compound, theory, elastic stiffness c33 [GPa], elastic stiffness c44 [GPa], elastic stiffness c66 [GPa], lab value
α-BFO, r2SCAN+rVV10, 164, 40.0, 52.0, "C44 40 GPa (by acoustic pump-probe spectroscopy, on a single crystal)"
chalcopyrite copper gallium telluride, revPBE, 63.6, 31.3, 31.7, -